Calculated properties

compound, space group, system, observed, theory, remark, result
Ca2CdO3, Immm, -, -, SevenNet-l3i5 (machine-learned potential), -, softest optical mode frequency at q = 0 (negative if unstable) -156.6 cm⁻¹
Hf2TiSiC4, P3m1, -, -, r2SCAN, -, volume 13.8 Å³/atom
In3NAsSb, P3m1, -, -, optB86b-vdW, -, DOS within ~0.2 eV of EF 0.177 states/eV per atom
TiVS2Te2, P-6m2, using the TiMoS2Te2 cell parameters, -, optB88-vdW, -, total magnetic moment per atom 0.17 μB/atom
Zr4PdPtSi4, C2/m, -, -, HSE06, -, DOS within ~0.4 eV of EF 0.432 states/eV per atom; enthalpy of mixing ΔH_mix from the Immm end members Zr2PtSi2 and Zr2PdSi2 -1.636 meV/atom
Rb2AsOF5, I4mm, under biaxial strain of -1% in the (110) plane, -, r2SCAN, -, volume 17.2 Å³/atom
VAl, Cmcm, -, -, LDA, -, DOS within ~0.2 eV of EF 0.684 states/eV per atom; average vF 2.999 10⁵ m/s
calcite-type ZnCO3, -, under biaxial strain of -2% in the (11-20) plane, -, r2SCAN, -, strain energy 5.526 meV/atom; mean in-plane normal stress in the tension-positive convention -4.891 GPa
RbZn2BO3Cl2, R32, -, -, LMBJ, -, electron band mass 0.68 m_e
LaScCu2, Fm-3m, -, -, PBEsol, without LO-TO splitting, maximum zone-center phonon frequency (no LO-TO splitting) 160 cm⁻¹
CaRuCoSi2, I-4m2, -, -, HSE06, -, E_form -0.61 eV/atom
PrInSe2, Amm2, -, -, SevenNet-0 (machine-learned potential), -, volume 27.4 Å³/atom
FeNi3, P4/mmm, using the FePt3 cell parameters, -, PBEsol, -, average nearest-neighbour interatomic distance 2.702 Å; mean distance d_avg of the 12 nearest atoms from the Ni site 2.726 Å
cinnabar-type HgSe, P3221, -, -, MACE-MPA-0+D3(BJ) (machine-learned potential), -, softest optical mode frequency at q = 0 (negative if unstable) 27.12 cm⁻¹
InGeSb, P213, -, -, HSE06, -, volume 27.0 Å³/atom
ScRhCu2, I4/mmm, -, -, PET-OMat-S (machine-learned potential), without LO-TO splitting, maximum zone-center phonon frequency (no LO-TO splitting) 248 cm⁻¹
ZnHfN2, R-3m, -, -, HSE06, -, calculated band gap Eg 1.94 eV
Bi2ZrO5, Cmc21, using the Bi2TiO5 cell parameters, -, HSE06, -, calculated minimum direct band gap 3.803 eV
Ag2InSn, Amm2, -, -, PBEsol, -, bulk modulus B0 73 GPa
SrHfNiAs2, I-4m2, -, -, PET-OMat-S (machine-learned potential), -, softest optical mode frequency at q = 0 (negative if unstable) 70.89 cm⁻¹
LuTiSbO6, P312, using the LuHfSbO6 cell parameters, -, HSE06, -, calculated minimum direct band gap 4.135 eV
CaNi2Ge2, I4/mmm, -, -, LAK, -, DOS within ~0.2 eV of EF 0.620 states/eV per atom
FeSi-type RuSi, P213, +1.5% biaxial strain in the (001) plane, -, r2SCAN, -, volume 13.2 Å³/atom
MgMoN2, P63/mmc, +1.6% uniaxial strain along [11-20], "unstrained MgMoN2 (P63/mmc): volume 9.68 Å³/atom (298 K, diffraction)", r2SCAN, -, volume 9.7 Å³/atom